First-principles data

| Crystal | Symmetry | System | Method | Volume [Å^3/atom] | experimental value |
|---|---|---|---|---|---|
| Sn3SiO8 | P2/m | - | rigid-ion Morse (force field) | 11.0 | - |
| TiVW | Imma | - | DFT-LDA | 15.3 | - |
| cubic LaPdSn | F-43m, #216 | - | DFT-LDA | 25.2 | - |
| cubic Fe2GeS4 (iron germanium sulfide) | Fd-3m, #227 | (001)-plane biaxial strain: -0.8% | DFT (PBEsol) | 15.8 | - |
| cubic Sr2SnTiO6 | Fm-3m, #225 | - | AM05 | 12.8 | - |
| Cr3Si-type triniobium aluminide | - | (110)-plane biaxial strain: +0.5% | r2SCAN meta-GGA | 17.4 | - |
| RbPb2AsBr2 | P-6m2 | - | rev-vdW-DF2 | 34.7 | - |
| tetragonal GeBi2Te4 | I-4m2, #119 | - | DFT (PBE) | 34.0 | GeBi2Te4 (R-3m): volume = 29.61 Å³/atom (diffraction) |